DFT results

Task: estimate the PBE result for LiO2Ti (space group I41/amd).
Answer: E_f -2.63 eV/atom

In experiments on CuInSe2 (I-42d), the formation enthalpy is -0.52 eV/atom.
Q: What does PBEsol give for chalcopyrite CuInSe2?
A: The E_f is -0.41 eV/atom.

Experiment gives HfO2 (phase not stated) a formation enthalpy of -266 kcal/mol (298 K).
Q: What does PW91 give for o-HfO2 (space group Pca21) (remark: doubtful: it includes the strain energy of another functional's geometry)?
A: The E_f is -3.60 eV/atom.

Q: What does PBE give for Al6As3P2Sb (space group Cm)?
A: The E_f is -0.46 eV/atom.

Task: estimate the r2SCAN result for GeO7SiY2 (space group Cm) (remark: doubtful: it includes the strain energy of another functional's geometry).
Answer: E_f -3.20 eV/atom

Q: What does rev-vdW-DF2 give for Nb2Sn2S5Se3 (space group Cm)?
A: The E_f is -0.69 eV/atom.

Q: What does RPBE give for C2NbTa (space group P-6m2) (remark: doubtful: it includes the strain energy of another functional's geometry)?
A: The E_f is -0.47 eV/atom.

Task: estimate the PW91 result for HfNiSi (space group F-43m) (remark: doubtful: it includes the strain energy of another functional's geometry).
Answer: E_f -0.79 eV/atom

Q: What does LDA give for ClFeP (space group Pmn21) (remark: doubtful: it includes the strain energy of another functional's geometry)?
A: The E_f is -0.61 eV/atom.

Task: estimate the rev-vdW-DF2 result for TaTe4W (space group P-6m2).
Answer: E_f -0.17 eV/atom

Task: estimate the PBE result for Mg5ZnO6 (space group C2/m).
Answer: E_f -2.45 eV/atom

Q: What does PBE+D3(BJ) give for GeHf2SiTe8 (space group Cm)?
A: The E_f is -0.45 eV/atom.

Q: What does vdW-DF-cx give for Hf2N5Ti2V (space group Imm2) (remark: doubtful: it includes the strain energy of another functional's geometry)?
A: The E_f is -1.80 eV/atom.

Q: What does PBE give for CdCl2I2Rb2 (space group I4/mmm)?
A: The E_f is -1.50 eV/atom.

Task: estimate the MACE-MPA-0 (machine-learned potential) result for Cl3Cs2I3Pb2 (space group Pmmm).
Answer: E_f -1.40 eV/atom

Task: estimate the SevenNet-l3i5 (machine-learned potential) result for Ge4Se3Sn2Te3 (space group Cm).
Answer: E_f -0.22 eV/atom

Q: What does PET-OMat-S (machine-learned potential) give for Co3Fe3Ge2LiSi2 (space group R3m)?
A: The E_f is -0.27 eV/atom.

Task: estimate the PBEsol result for O3SZr2 (space group Pmn21).
Answer: E_f -2.85 eV/atom

Q: What does r2SCAN give for Al2GaInSeTe3 (space group Immm)?
A: The E_f is -0.29 eV/atom.

Q: What does MACE-MPA-0 (machine-learned potential) give for V2FeCoPd6Ni6 (space group I-42m)?
A: The E_f is -0.08 eV/atom.

Q: What does MACE-MPA-0 (machine-learned potential) give for CePtSi2 (space group Cmcm)?
A: The E_f is -0.98 eV/atom.

As measured, MgO (Fm-3m) has a formation enthalpy of -601.7 kJ/mol (298 K, Kubaschewski thermochemical tables).
Q: What does LDA give for MgO (space group Fm-3m)?
A: The E_f is -3.13 eV/atom.

Task: estimate the PBEsol result for AuAg9In2 (space group P4/mmm).
Answer: E_f -0.06 eV/atom

Task: estimate the r2SCAN result for W2Pt4NiSi5 (space group Pm).
Answer: E_f -0.40 eV/atom